Within DFT (PBE), the (110) surface of ScGaAl2N4 (space group P4mm) (8.6 Å film) is found to have a nearest-neighbor distance averaged over all atoms of 2.020 angstrom, a distance between the top and bottom atomic planes of the slab of 6.699 angstrom and a shortest interatomic contact of 1.924 angstrom.

Silicon-site germanium in 1H-CaAlSi (1 in 8) was studied in DFT (PBEsol) (remark: doubtful: it includes the strain energy of another functional's geometry), where its substitutional energy equals -0.2 eV.

Within DFT-LDA, neutral antisite germanium on the silicon sublattice (site 1 of 3) in ordered Si0.5Ge0.5 (space group C2/m) (36-atom cell, Si-rich) (remark: doubtful: it includes the strain energy of another functional's geometry) is found to have an energy of formation of -0.1 eV.

Within PET-OMAD-S (machine-learned potential), ordered Ta0.5Nb0.5C (space group P-6m2) is found to have an E_form of -0.4 eV per atom.

The (10-10) surface of CoZnTe2 (space group P-3m1) (14.5 Å film) was studied in DFT (PBEsol), where its work function φ equals 4.7 eV.

Within DFT (PBE), ordered In0.2Ga0.4Al0.4Sb (space group Cm) is found to have a calculated bandgap energy of 0.3 eV.

Zr substituting for Nb in Nb (space group Im-3m) (1 in 32) was studied in DFT (PBE), where its density of electronic states g(E) within roughly 0.4 eV on either side of the Fermi level equals 1.421 states/eV per atom.

Within DFT-LDA, the (11-20) face of rhombohedral Al4C3 (space group R-3m) (8.3 Å film) is found to have a calculated bandgap energy of 0.9 eV. As measured, bulk Al4C3 (R-3m) has a band gap of 3.0 eV (approximate value).

Within MS2, ordered Mg0.5Zn0.5Sn0.5Si0.5O3 (space group R3) (remark: doubtful: it includes the strain energy of another functional's geometry) is found to have a ΔE_mix vs. R3 MgZnSn2O6 and R3 MgZnSi2O6 of 31.25 meV per atom.

Sc5Ta5Ge6 (space group Pm) was studied in DFT (PBE), where its density of electronic states g(E) within roughly 0.4 eV on either side of the Fermi level equals 0.644 states/eV per atom.

GeSc2Te3S (space group Imm2) was studied in DFT (PBE), where its calculated bandgap energy equals 0.0 eV.

An atomically thin sheet of orthorhombic WTe2 (2 layers) was studied in DFT (PBE), where its work function φ equals 4.3 eV. In the lab, WTe2 (Pmn21) shows a work function of 4.9 eV ((001) face, laser ARPES).

Na substituting for Ti in TiAl3 (space group C2/m) (1 in 8) was studied in DFT (PBE), where its cell length a equals 5.556 angstrom, its b-axis lattice constant equals 5.552 angstrom, its length of lattice vector c equals 8.807 angstrom, its mean distance between the dopant and its 12 nearest neighbours equals 2.889 angstrom and its change in cell volume per atom equals 1.811 %.

The (11-20) face of La2CCl (space group R-3m) (5.7 Å film) was studied in DFT (PBE), where its density of electronic states g(E) within roughly 0.2 eV on either side of the Fermi level equals 0.865 states/eV per atom.

Li substituting for Pt (4-fold site) in Pt2HgSe3 (space group P-3m1) (1 in 12) was studied in DFT-LDA, where its density of electronic states g(E) within roughly 0.4 eV on either side of the Fermi level equals 0.253 states/eV per atom.

Within r2SCAN+D3(BJ), an atomically thin sheet of BiSbSe3 (space group R3m) (1 layer) (remark: doubtful) is found to have a conduction band minimum below the vacuum level of 4.9 eV.